Calculated properties

With DFT-r2SCAN, we obtain for LiLa4CoO8 (lithium lanthanum cobalt oxide) [Cmmm] a volume per atom of 12.8 Å3/atom.
With DFT-r2SCAN, we obtain for intermetallic GdIrIn [P-62m] a volume per atom of 21.6 Å3/atom.
Calculations on Ti2IrGa3 [P63/mmc] with DFT-r2SCAN yield a volume per atom of 15.4 Å3/atom.
Calculations on C16 Zr2Ni [I4/mcm] with DFT-r2SCAN yield a volume per atom of 18.3 Å3/atom. In experiments on Zr2Ni (I4/mcm), the volume is 18.32 Å³/atom (diffraction).
With DFT-r2SCAN, we obtain for Sc3MoN4 [P2/c] a volume per atom of 10.9 Å3/atom.
Calculations on Zr4GaC2 (zirconium gallium carbide) [Cmcm] with DFT-PBEsol yield a volume per atom of 16.0 Å3/atom.
Calculations on LaScSi (lanthanum scandium silicide) [I4/mmm] with DFT-r2SCAN yield a volume per atom of 25.7 Å3/atom.
Calculations on Ca3HgCo16O32 [P1] with r²SCAN+U yield a volume per atom of 11.5 Å3/atom.
With r²SCAN+rVV10, we obtain for LiHg2AlTe4 [Pmn21] a volume per atom of 32.2 Å3/atom.
With DFT-HSE06, we obtain for double perovskite La2MgTiO6 a volume per atom of 12.2 Å3/atom. In experiments on La2MgTiO6 (P21/c), the volume is 12.10 Å³/atom (diffraction).
With r²SCAN+D4, we obtain for As7 S48 Sb24 Sc1 [Cm] a volume per atom of 24.2 Å3/atom.
Calculations on Li2GaBS4 [I-4] with DFT-r2SCAN yield a volume per atom of 17.4 Å3/atom.